{"compound": "In3SbTe2", "space_group": "P-3m1", "method": "LDA", "volume per atom [Å³/atom]": 28.0}
{"compound": "Ba2STe", "space_group": "#160", "method": "PBEsol", "volume per atom [Å³/atom]": 36.4}
{"compound": "open-framework Si (Si24)", "space_group": "Cmcm", "system": "+1.6% uniaxial strain along [010]", "method": "SevenNet-l3i5 (machine-learned potential)", "volume per atom [Å³/atom]": 22.2, "experimental value": "unstrained Si (Fd-3m): volume = 20.02 Å³/atom (diffraction)"}
{"compound": "Cr4Ti4C3N", "space_group": "#107", "method": "HISS", "volume per atom [Å³/atom]": 10.4}